Computed values

## Al$_3$B$_2$P$_2$As$_3$ (R3m, rhombohedral)
DFT-PBE results
lattice constant a: 3.726 Å
lattice constant c: 46.57 Å
density: 3.463 g/cm³
mean distance to the nearest neighbour: 2.199 Å
shortest distance from As to its first shell of neighbours: 2.090 Å
longest distance from As to its first shell of neighbours: 2.489 Å

## Pb$_2$BiTaO$_6$ (Amm2, orthorhombic)
SevenNet-0 (machine-learned potential) results
remark: without LO-TO splitting
highest zone-center phonon frequency: 778 cm⁻¹

## LaScSi$_2$O$_7$ (C2, monoclinic), (010) in-plane biaxial strain of +2.4%, no out-of-plane cell relaxation
DFT-r2SCAN results
calculated smallest direct gap: 5.170 eV

## Ca4PdO6 (R-3c), -2.4% biaxial strain in the (0001) plane
DFT-r2SCAN results
hole mass (harmonic mean over directions): 1.885 m_e
energy relative to the unstrained cell: 11.18 meV/atom
mean in-plane stress, positive in tension: -5.796 GPa

## WSeTe, freestanding sheet
PW91 results
formation energy: -0.30 eV per atom

## GeSi$_{11}$ (P-4m2, tetragonal), +2.4% biaxial strain parallel to (001)
DFT-r2SCAN results
mean electron effective mass: 0.27 electron masses

## WMoTe4 (Pmmn), -1.5% uniaxial strain along [001]
rVV10 results
lattice constant a: 3.611 Å
lattice constant b: 14.28 Å
lattice constant c: 6.141 Å
density: 8.289 g/cm³
mean distance to the nearest neighbour: 2.755 Å
shortest distance from Mo to its first shell of neighbours: 2.756 Å

## InCo$_3$BiS$_2$ (R-3m, rhombohedral), -1.5% biaxial strain parallel to (0001)
MACE-MPA-0 (machine-learned potential) results
volume: 16.3 Å³ per atom

## SnSe, freestanding sheet, ε$_{biax}$ = +1.2% in plane
DFT-r2SCAN results
lowest optical phonon at the zone centre (negative if imaginary): 54.47 cm⁻¹

## spinel CdIn2O4 (Fd-3m)
SevenNet-l3i5 (machine-learned potential) results
volume: 14.5 Å³ per atom
lab value: volume = 13.75 Å³/atom (diffraction)

## HfNi$_5$ (F-43m, cubic), +3% [110] uniaxial strain, lateral dimensions fixed
DFT-PBE results
mean distance to the nearest neighbour: 2.492 Å
shortest distance from Ni to its first shell of neighbours: 2.351 Å
longest distance from Ni to its first shell of neighbours: 2.947 Å

## ZrIr$_4$Al (F-43m, cubic)
DFT (LDA) results
volume: 15.8 Å³ per atom

## NiCu$_7$ (Fm-3m, cubic)
EAM (force field) results
shear modulus (Hill average): 52.31 GPa
Young's modulus (Hill average): 139.9 GPa
elastic constant C11: 178.6 GPa
elastic constant C12: 125.9 GPa
elastic constant C44: 82.49 GPa

## WZrTiS$_6$, freestanding sheet
DFT-PBE results
mean distance to the nearest neighbour: 2.451 Å
height between the outermost atoms: 2.988 Å
lattice constant a: 5.927 Å
mean distance from the W site to its 6 nearest neighbours: 2.437 Å

## Cd$_5$ZnS$_6$ (C2/m, monoclinic)
DFT-r2SCAN results
density: 5.701 g/cm³
mean distance to the nearest neighbour: 2.585 Å
lattice constant a: 19.88 Å
lattice constant b: 3.840 Å
lattice constant c: 6.622 Å
β of the conventional cell: 109.1 °

## TaAsI (P-6m2, hexagonal)
PBE+D3(BJ) results
formation energy: -0.14 eV per atom